According to PBEsol, orthorhombic ZrO2 (zirconium oxide) [Pca2_1] has a density of 6.079 g/cm³, a mean distance to the nearest neighbour of 2.065 Å, a lattice constant a of 5.257 Å, a lattice constant b of 5.050 Å, a lattice constant c of 5.071 Å and a shortest distance from Zr to another atom of 2.035 Å. As measured, ZrO2 (Pca21) has a = 5.26, b = 5.068, c = 5.077 Å (diffraction, on the paper's own axes). As measured, ZrO2 (phase not stated) has a density of 5.82 g/cm³ (300 K).
According to PBEsol, In3AlN3Sb [Pm] has a density of 6.469 g/cm³, a mean distance to the nearest neighbour of 2.037 Å, a lattice constant a of 5.609 Å, a lattice constant b of 3.285 Å, a lattice constant c of 7.769 Å and a β of the conventional cell of 106.3 °.
At the PBE level, monoclinic NiPdGe2Co4O8 [C2/m] shows a density of 6.703 g/cm³, a mean distance to the nearest neighbour of 1.931 Å, a lattice constant a of 9.696 Å, a lattice constant b of 5.702 Å, a lattice constant c of 6.860 Å and a β of the conventional cell of 118.3 °.
According to PBEsol, rhombohedral YTaO2S2 [R-3m] has a density of 6.777 g/cm³, a mean distance to the nearest neighbour of 2.271 Å, a lattice constant a of 4.426 Å, a lattice constant c of 15.86 Å and a mean distance from the Y site to its 8 nearest neighbours of 2.666 Å.
According to PBEsol, 3R-CuRhO2 has a density of 7.141 g/cm³, a mean distance to the nearest neighbour of 1.877 Å, a lattice constant a of 3.071 Å, a lattice constant c of 16.95 Å and a mean distance from the Cu site to its 2 nearest neighbours of 1.823 Å. As measured, it has a = 3.075, c = 17.165 Å (diffraction).
At the PBEsol level, hexagonal InN (indium(III) nitride) [P-6m2] shows a density of 8.256 g/cm³, a mean distance to the nearest neighbour of 2.354 Å, a lattice constant a of 3.209 Å, a lattice constant c of 2.906 Å and a shortest distance from In to another atom of 2.354 Å. When InN (wurtzite, P63mc) is measured, the density is 6.78 g/cm³.
At the LDA level, hexagonal TaC (tantalum monocarbide) [P6_3/mmc] (relaxed from the NiAs structure type) shows a density of 14.16 g/cm³, a mean distance to the nearest neighbour of 2.249 Å, a lattice constant a of 3.086 Å, a lattice constant c of 5.489 Å and a shortest distance from Ta to another atom of 2.249 Å. In experiments on TaC (fcc, Fm-3m), the density is 14.48 g/cm³.
At the PBE level, B8 magnesium telluride (at 3 gigapascals) shows a density of 5.005 g/cm³, a mean distance to the nearest neighbour of 2.932 Å and a shortest distance from Mg to another atom of 2.932 Å. Measurements on MgTe (wurtzite, P63mc) at ambient pressure find a density of 3.85 g/cm³.
According to PBE, TaMoO4 [P21/c] has a density of 8.595 g/cm³, a mean distance to the nearest neighbour of 2.027 Å, a lattice constant a of 5.114 Å, a lattice constant b of 5.074 Å, a lattice constant c of 5.079 Å and a β of the conventional cell of 91.94 °.
At the r²SCAN level, Ga2NAs [P-4m2] shows a density of 5.767 g/cm³, a mean distance to the nearest neighbour of 2.138 Å, a lattice constant a of 3.604 Å, a lattice constant c of 5.063 Å and a mean distance from the N site to its 4 nearest neighbours of 2.063 Å.
At the PBE level, orthorhombic MgCdSSe [Pmm2] shows a density of 3.900 g/cm³, a mean distance to the nearest neighbour of 2.535 Å, a lattice constant a of 4.212 Å, a lattice constant b of 4.229 Å, a lattice constant c of 5.922 Å and a mean distance from the Cd site to its 4 nearest neighbours of 2.624 Å.
At the PBE+D3(BJ) level, WPI [P-6m2] shows a density of 9.612 g/cm³, a mean distance to the nearest neighbour of 2.621 Å, a lattice constant a of 3.340 Å, a lattice constant c of 12.22 Å and a mean distance from the I site to its 3 nearest neighbours of 2.804 Å.